First-principles data

* ZrCo4Ge2 (P42/mnm): DFT-PBEsol modulus of rigidity 86 GPa, elastic modulus 226 GPa
* TaMn (P4/nmm): DFT (r2SCAN) modulus of rigidity 63 GPa, elastic modulus 164 GPa
* MgB12H9 (P-3m1): DFT (r2SCAN) modulus of rigidity 27 GPa, elastic modulus 66 GPa
* SrPtS3 (Pnma): DFT (r2SCAN) modulus of rigidity 36 GPa, elastic modulus 93 GPa
* Mn4Fe3 (I4/mmm): DFT (r2SCAN) modulus of rigidity 55 GPa, elastic modulus 138 GPa
* Mn2NiCu (I4/mmm): DFT (r2SCAN) modulus of rigidity 77 GPa, elastic modulus 195 GPa
* Sr4SnRuO8 (P4/mmm): DFT (r2SCAN) modulus of rigidity 72 GPa, elastic modulus 183 GPa
* Cu2NiF8 (Pbcn): r²SCAN+U modulus of rigidity 52 GPa, elastic modulus 131 GPa
* MgCN2 (I-42d): r²SCAN+rVV10 modulus of rigidity 15 GPa, elastic modulus 42 GPa
* La2TcC2 (Pnma): DFT (r2SCAN) modulus of rigidity 45 GPa, elastic modulus 115 GPa
* CaFeSn(PO4)3 (R3c): r²SCAN+U modulus of rigidity 59 GPa, elastic modulus 153 GPa
* Pt2InGe (Pmn21): DFT (r2SCAN) modulus of rigidity 46 GPa, elastic modulus 124 GPa
* NaCaGd2Y3O5Br2Cl4 (Cm): DFT (r2SCAN) modulus of rigidity 19 GPa, elastic modulus 47 GPa
* Sn2TcO6 (Pbcn): DFT (r2SCAN) modulus of rigidity 93 GPa, elastic modulus 244 GPa
* Zr3Fe3Ga2Si (P-62m): DFT (r2SCAN) modulus of rigidity 73 GPa, elastic modulus 184 GPa
* Mg2Nb3VN6 (P6_3/mcm): DFT (r2SCAN) modulus of rigidity 182 GPa, elastic modulus 439 GPa
* VO2(M1), no spin: DFT (r2SCAN) modulus of rigidity 96.8 GPa, elastic modulus 252 GPa
* Hf3Pd4Bi4 (P-43m): DFT (r2SCAN) modulus of rigidity 37 GPa, elastic modulus 99 GPa
* CrTiO4 (Pna21): r²SCAN+U modulus of rigidity 105 GPa, elastic modulus 274 GPa
* dolomite CaMg(CO3)2 (R-3): DFT (r2SCAN) modulus of rigidity 48 GPa, elastic modulus 123 GPa; vs observed: shear modulus 45.7 GPa (295 K, Voigt-Reuss-Hill average of measured elastic constants), Young's modulus 116.6 GPa (dolomite)
* Fe2GaCrO6 (Cm): r²SCAN+U modulus of rigidity 69 GPa, elastic modulus 183 GPa
* MnPtSb (F-43m): DFT (r2SCAN) modulus of rigidity 35 GPa, elastic modulus 96 GPa
* Hf2Ni3Si4 (Cmce): DFT (r2SCAN) modulus of rigidity 105 GPa, elastic modulus 266 GPa
* CaFe2(CO3)4 (P-1): DFT (r2SCAN) modulus of rigidity 37 GPa, elastic modulus 95 GPa
* Li3CaAgSeI4 (P3m1): DFT (r2SCAN) modulus of rigidity 7 GPa, elastic modulus 20 GPa
* cubic BaCoO3: DFT (r2SCAN) modulus of rigidity 76 GPa, elastic modulus 194 GPa
* BaMn2P2 (I4/mmm): DFT (r2SCAN) modulus of rigidity 36 GPa, elastic modulus 89 GPa
* CuFeO2 (I4_1/amd): r²SCAN+U modulus of rigidity 46 GPa, elastic modulus 126 GPa
* YCo (Pnma): DFT (r2SCAN) modulus of rigidity 28 GPa, elastic modulus 73 GPa
* CrRuO4 (I4_1md): r²SCAN+U modulus of rigidity 83 GPa, elastic modulus 221 GPa
* B4CN4 (Cm): r²SCAN+rVV10 modulus of rigidity 103 GPa, elastic modulus 251 GPa
* MoPO4 (Cmcm): DFT (r2SCAN) modulus of rigidity 46 GPa, elastic modulus 120 GPa